Simulation summary

In experiments on BaZrO3 (cubic perovskite, Pm-3m), the formation enthalpy is -1779 kJ/mol (powder, 298.15 K, bomb calorimetry). According to MACE-MPA-0 (machine-learned potential), BZO [Imma, no. 74] has a formation energy of -3.38 eV per atom.
At the MACE-MPA-0 (machine-learned potential) level, Si5C3Ge2 [Cm] shows a formation energy of 0.19 eV per atom.